Calculated properties

With PBEsol+D3(BJ), we obtain for a sheet of CuI [P3m1] (2 layers) an ionization energy of 4.73 eV. Experiment gives CuI (F-43m) an ionisation energy of 5.2 eV.
With PBE0@PBE, we obtain for a (001)-oriented pyrite-type CdSe$_2$ surface [Pa-3, no. 205] (6.7 Å slab) an ionization energy of 5.95 eV.
With HSE06+D4, we obtain for a (100)-oriented Mg$_3$Zn$_2$O$_5$ surface [C2/m, no. 12] (12.9 Å slab) an ionization energy of 5.40 eV.
With LDA, we obtain for a (10-10)-oriented wurtzite gallium(III) arsenide surface [P6$_3$mc, no. 186] (6.9 Å slab) an ionization energy of 5.03 eV. In experiments on GaAs (phase not stated), the ionisation energy is 5.47 eV (photothreshold).
Calculations on a (100)-oriented wurtzite-derived magnesium germanium nitride surface (11.0 Å slab) with PBEsol yield an ionization energy of 4.89 eV.
With PBE+D3(BJ), we obtain for a sheet of SnSSe [Cm] (1 layer) (remark: doubtful) an ionization energy of 6.13 eV.
Calculations on a (110)-oriented rock-salt sodium hydride surface (8.5 Å slab) with r²SCAN yield an ionization energy of 4.22 eV.
Calculations on a (11-20)-oriented CaCd$_2$As$_2$ surface [P-3m1, no. 164] (4.5 Å slab) with HSE06@PBE yield an ionization energy of 5.06 eV.
With BLYP, we obtain for a (11-20)-oriented Ga$_3$PAsSb surface [P3m1, no. 156] (8.1 Å slab) an ionization energy of 4.47 eV.
Calculations on a (110)-oriented surface of galena (lead(II) sulfide) [Fm-3m, no. 225] (12.5 Å slab) with r²SCAN+rVV10 yield an ionization energy of 4.63 eV. Experimentally, PbS (Fm-3m) has an ionisation energy of 5 eV (photoemission threshold).
With rev-vdW-DF2, we obtain for a nanosheet of SnGeSe$_2$ [P2$_1$/m, no. 11] (2-layer) an ionization energy of 4.89 eV.
Calculations on a (110)-oriented zinc-blende cadmium telluride surface [F-43m, no. 216] (11.4 Å slab) with HSE06@PBE yield an ionization energy of 5.63 eV. In the lab, it shows an ionisation energy of 5.78 eV ((110) face).
With revPBE+D3(BJ), we obtain for a nanosheet of BiSbSe$_2$Te (remark: doubtful) an ionization energy of 5.10 eV.
Calculations on a (110)-oriented B1 lithium hydride surface (5.6 Å slab) with HSE06 yield an ionization energy of 5.15 eV.
With PBE, we obtain for a (101)-oriented yttrium oxychloride surface [P4/nmm, no. 129] (9.9 Å slab) an ionization energy of 6.39 eV.
With PW91, we obtain for a nanosheet of antimony(III) telluride (biaxially strained in-plane by -0.5%) an ionization energy of 4.67 eV.